First-principles data

crystal	space group	functional	remark	result	experiment
alpha-Cl₈Na₂Ti₃	-	r²SCAN+U	the magnetic order is undecided	largest atomic magnetic moment 1.57 μ_B; magnetization 0.00 T; energetic preference for ferromagnetism over the lowest-lying alternative ordering -16 meV per magnetic atom	-
F₁₅Sc₃V₂	Pm	r²SCAN+U	-	largest atomic magnetic moment 1.54 μ_B; magnetization 0.00 T; energetic preference for ferromagnetism over the lowest-lying alternative ordering -8.1 meV per magnetic atom	-
CrF₂ (chromium(II) fluoride)	I4₁/a	r²SCAN+U+rVV10	-	largest atomic magnetic moment 3.05 μ_B; magnetization 0.00 T; energetic preference for ferromagnetism over the lowest-lying alternative ordering -6 meV per magnetic atom	CrF2 (P21/c): ordered moment = 3.6 μB (for Cr, give or take 0.2, at 1.9 K, by neutron diffraction, on a powder)
LiNiVF6	P42nm	PBE	-	largest atomic magnetic moment 1.58 μ_B; magnetization 0.00 T	-